formula; symmetry; system; functional; remark; result; observed
CsZnCdBO3Cl2; R3; at a pressure of 1.5 GPa; HSE06; -; "unit-cell parameter a 5.130 angstrom; unit-cell parameter c 28.38 angstrom; ρ 3.393 g/cm3; mean nearest-neighbor separation 1.962 angstrom; shortest Cl–neighbor distance in the first coordination shell 2.250 angstrom; maximum distance from Cl to its first-shell neighbors 2.438 angstrom"; -
GdCoPbSi2; Aem2; at 10 GPa; PBEsol; -; "unit-cell parameter a 6.064 angstrom; cell length b 5.944 angstrom; unit-cell parameter c 9.453 angstrom; ρ 9.349 g/cm3; mean nearest-neighbor separation 2.353 angstrom; shortest Gd–neighbor distance in the first coordination shell 2.843 angstrom"; -
BiP; C2/m; at a pressure of 0.5 GPa; r2SCAN; doubtful; unit-cell parameter a 11.83 angstrom; -
C2HCl5; Pnma; -; r²SCAN+D3(BJ); -; "unit-cell parameter a 10.40 angstrom; cell length b 10.54 angstrom; unit-cell parameter c 6.186 angstrom; ρ 1.983 g/cm3; mean nearest-neighbor separation 1.573 angstrom; shortest Cl–neighbor distance in the first coordination shell 1.767 angstrom"; -
Ga3AlN3P; R3m; biaxially strained by -1% in the (0001) plane; HSE06; -; "unit-cell parameter a 6.590 angstrom; unit-cell parameter c 8.262 angstrom; ρ 4.956 g/cm3; mean nearest-neighbor separation 1.986 angstrom; shortest P–neighbor distance in the first coordination shell 2.194 angstrom; maximum distance from P to its first-shell neighbors 2.225 angstrom"; -
Ca4Ag3Ge; R-3m; -; r2SCAN; -; "unit-cell parameter a 5.158 angstrom; unit-cell parameter c 25.65 angstrom; ρ 4.692 g/cm3; mean nearest-neighbor separation 3.126 angstrom; shortest Ca–neighbor distance in the first coordination shell 3.100 angstrom; maximum distance from Ca to its first-shell neighbors 3.661 angstrom"; -
FeCo2Ge; P4/mmm; -0.8% biaxial strain in the (001) plane; PBEsol; -; "unit-cell parameter a 3.899 angstrom; unit-cell parameter c 2.966 angstrom; ρ 9.074 g/cm3; mean nearest-neighbor separation 2.449 angstrom; shortest Ge–neighbor distance in the first coordination shell 2.449 angstrom; maximum distance from Ge to its first-shell neighbors 2.449 angstrom"; -
Fr2AsOF5; I4mm; -; HSE06; -; "unit-cell parameter a 6.457 angstrom; unit-cell parameter c 9.791 angstrom; ρ 5.141 g/cm3; mean nearest-neighbor separation 2.101 angstrom; maximum distance from As to its first-shell neighbors 1.810 angstrom"; -
Ga8P7Sb; I-42m; biaxially strained by -1.6% in the (001) plane; HSE06; -; "unit-cell parameter a 5.452 angstrom; unit-cell parameter c 22.45 angstrom; ρ 4.461 g/cm3; mean nearest-neighbor separation 2.370 angstrom; shortest Sb–neighbor distance in the first coordination shell 2.549 angstrom; maximum distance from Sb to its first-shell neighbors 2.549 angstrom"; -
LuPdAl; Pnma; uniaxial strain ε = -3% along [001]; r2SCAN; -; "unit-cell parameter a 6.832 angstrom; cell length b 4.417 angstrom; unit-cell parameter c 7.441 angstrom; ρ 9.123 g/cm3; mean nearest-neighbor separation 2.621 angstrom; shortest Pd–neighbor distance in the first coordination shell 2.542 angstrom"; -
VRu3; Pm-3m; -; r2SCAN; -; "unit-cell parameter a 3.775 angstrom; ρ 10.93 g/cm3; mean nearest-neighbor separation 2.669 angstrom"; -
Hf5Te4; I4/m; biaxially strained by +1% in the (001) plane; r2SCAN; -; "unit-cell parameter a 10.81 angstrom; unit-cell parameter c 3.739 angstrom; ρ 10.66 g/cm3; mean nearest-neighbor separation 2.925 angstrom; shortest Te–neighbor distance in the first coordination shell 2.902 angstrom; maximum distance from Te to its first-shell neighbors 3.111 angstrom"; -
nine-layer rhombohedral BaRuO3; -; biaxially strained by +1% in the (0001) plane; r2SCAN; -; "unit-cell parameter a 5.811 angstrom; unit-cell parameter c 21.45 angstrom; ρ 6.823 g/cm3; mean nearest-neighbor separation 2.178 angstrom; shortest Ru–neighbor distance in the first coordination shell 1.981 angstrom; maximum distance from Ru to its first-shell neighbors 2.007 angstrom"; unstrained BaRuO3 (9R, R-3m): a = 5.75, c = 21.6 Å (ceramic)
Pb4STe3; R-3m; +1.5% biaxial strain in the (0001) plane; r2SCAN; -; "unit-cell parameter a 4.590 angstrom; unit-cell parameter c 87.07 angstrom; ρ 7.798 g/cm3; mean nearest-neighbor separation 3.199 angstrom; shortest Te–neighbor distance in the first coordination shell 3.260 angstrom; maximum distance from Te to its first-shell neighbors 3.272 angstrom"; -
Pb2SnO4; I4/mmm; at a pressure of 3 GPa; HSE06; -; "unit-cell parameter a 4.042 angstrom; unit-cell parameter c 12.68 angstrom; ρ 9.569 g/cm3; mean nearest-neighbor separation 2.133 angstrom; first-shell ⟨d⟩ at the Pb site 2.370 angstrom"; -
MgPd6Ga; P4/mmm; -; r2SCAN; -; "unit-cell parameter a 3.931 angstrom; unit-cell parameter c 7.726 angstrom; ρ 10.19 g/cm3; mean nearest-neighbor separation 2.734 angstrom"; -
Fe9CoPt2; C2/m; -; PBEsol; -; "unit-cell parameter a 8.185 angstrom; cell length b 5.764 angstrom; unit-cell parameter c 6.441 angstrom; ρ 10.95 g/cm3; mean nearest-neighbor separation 2.453 angstrom; angle between the a and c axes of the conventional cell 108.2 degrees"; -
LaFeO3; P4/mbm; -; r2SCAN; -; "unit-cell parameter a 5.510 angstrom; unit-cell parameter c 3.972 angstrom; ρ 6.687 g/cm3; mean nearest-neighbor separation 2.092 angstrom; closest interatomic contact involving iron 1.986 angstrom"; LaFeO3 (orthorhombic, Pnma): density = 6.63 g/cm³
MoWPt4; C2/m; biaxially strained by +1.6% in the (100) plane; r2SCAN; -; "unit-cell parameter a 4.793 angstrom; cell length b 8.447 angstrom; unit-cell parameter c 4.907 angstrom; ρ 18.92 g/cm3; mean nearest-neighbor separation 2.751 angstrom; shortest Pt–neighbor distance in the first coordination shell 2.741 angstrom"; -
Nb4O5; P4_2/nmc; biaxially strained by -2.4% in the (110) plane; r2SCAN; -; "unit-cell parameter a 6.646 angstrom; unit-cell parameter c 4.695 angstrom; ρ 7.239 g/cm3; mean nearest-neighbor separation 2.072 angstrom; shortest O–neighbor distance in the first coordination shell 2.056 angstrom; maximum distance from O to its first-shell neighbors 2.185 angstrom"; unstrained Nb4O5 (P42/nmc): a = 6.651, c = 4.814 Å (diffraction)
C5FeO5; C2/c; at a pressure of 1 GPa; HSE06+D3; -; "unit-cell parameter a 11.41 angstrom; cell length b 6.565 angstrom; unit-cell parameter c 9.025 angstrom; ρ 2.026 g/cm3; mean nearest-neighbor separation 1.201 angstrom; shortest C–neighbor distance in the first coordination shell 1.141 angstrom"; C5FeO5 (C2/c): a = 11.71, b = 6.8, c = 9.28 Å (X-ray diffraction, on the paper's own axes)
Ir3Sn7; Im-3m; -; r2SCAN; -; "unit-cell parameter a 9.437 angstrom; ρ 11.13 g/cm3; mean nearest-neighbor separation 2.771 angstrom"; a = 9.36 Å (cubic, X-ray diffraction)
IrCo3; Imm2; biaxially strained by -1.6% in the (001) plane; PBEsol; -; "unit-cell parameter a 2.531 angstrom; cell length b 8.009 angstrom; unit-cell parameter c 4.438 angstrom; ρ 13.62 g/cm3; mean nearest-neighbor separation 2.470 angstrom; shortest Co–neighbor distance in the first coordination shell 2.467 angstrom"; -
MnCo4Ga3; Pmmm; biaxially strained by +1.6% in the (100) plane; PBEsol; -; "unit-cell parameter a 2.821 angstrom; cell length b 4.065 angstrom; unit-cell parameter c 8.130 angstrom; ρ 8.903 g/cm3; mean nearest-neighbor separation 2.456 angstrom; shortest Mn–neighbor distance in the first coordination shell 2.468 angstrom"; -
Cu2ZnSi2; C2/m; biaxially strained by +2% in the (001) plane; r2SCAN; -; "unit-cell parameter a 5.249 angstrom; cell length b 6.524 angstrom; unit-cell parameter c 4.503 angstrom; ρ 5.541 g/cm3; mean nearest-neighbor separation 2.410 angstrom; shortest Cu–neighbor distance in the first coordination shell 2.388 angstrom"; -
GaS; R-3m; -; HSE06+D3; -; "unit-cell parameter a 3.592 angstrom; unit-cell parameter c 23.70 angstrom; ρ 3.830 g/cm3; mean nearest-neighbor separation 2.330 angstrom; shortest Ga–neighbor distance in the first coordination shell 2.330 angstrom; maximum distance from Ga to its first-shell neighbors 2.450 angstrom"; "a = 3.605, c = 23.45 Å (3-layer polytype, powder X-ray diffraction); GaS (P63/mmc): density = 3.86 g/cm³ (298 K)"
MgZnMo2N4; P-3m1; uniaxial strain ε = -2.4% along [0001]; r2SCAN; -; "unit-cell parameter a 2.912 angstrom; unit-cell parameter c 10.57 angstrom; ρ 7.220 g/cm3; mean nearest-neighbor separation 2.126 angstrom; shortest Mo–neighbor distance in the first coordination shell 2.112 angstrom; maximum distance from Mo to its first-shell neighbors 2.122 angstrom"; -
Ge7Si; P-4m2; biaxially strained by -2.4% in the (001) plane; r2SCAN; -; "unit-cell parameter a 3.898 angstrom; unit-cell parameter c 11.44 angstrom; ρ 5.126 g/cm3; mean nearest-neighbor separation 2.412 angstrom; shortest Si–neighbor distance in the first coordination shell 2.390 angstrom; maximum distance from Si to its first-shell neighbors 2.390 angstrom"; -
Cu2V2Se3S3; Pm; uniaxial strain ε = -0.75% along [001]; r²SCAN+D3(BJ); -; "unit-cell parameter a 6.544 angstrom; cell length b 3.293 angstrom; unit-cell parameter c 8.810 angstrom; ρ 5.269 g/cm3; mean nearest-neighbor separation 2.357 angstrom; shortest S–neighbor distance in the first coordination shell 2.287 angstrom"; -
InCuFe2S4; I-42m; biaxially strained by +1.5% in the (001) plane; PBEsol; -; "unit-cell parameter a 5.403 angstrom; unit-cell parameter c 10.35 angstrom; ρ 4.598 g/cm3; mean nearest-neighbor separation 2.277 angstrom; shortest Cu–neighbor distance in the first coordination shell 2.269 angstrom; maximum distance from Cu to its first-shell neighbors 2.269 angstrom"; -
MgV2O5; Cmcm; -; r2SCAN; -; "unit-cell parameter a 3.668 angstrom; cell length b 10.01 angstrom; unit-cell parameter c 10.99 angstrom; ρ 3.393 g/cm3; mean nearest-neighbor separation 1.804 angstrom; shortest V–neighbor distance in the first coordination shell 1.633 angstrom"; a = 3.692 Å (X-ray diffraction, on the paper's own axes)
SrPb2SnTe3S; Pm; +1% uniaxial strain along [100]; HSE06; -; "unit-cell parameter a 7.989 angstrom; cell length b 4.477 angstrom; unit-cell parameter c 7.889 angstrom; ρ 6.388 g/cm3; mean nearest-neighbor separation 3.027 angstrom; shortest S–neighbor distance in the first coordination shell 2.782 angstrom"; -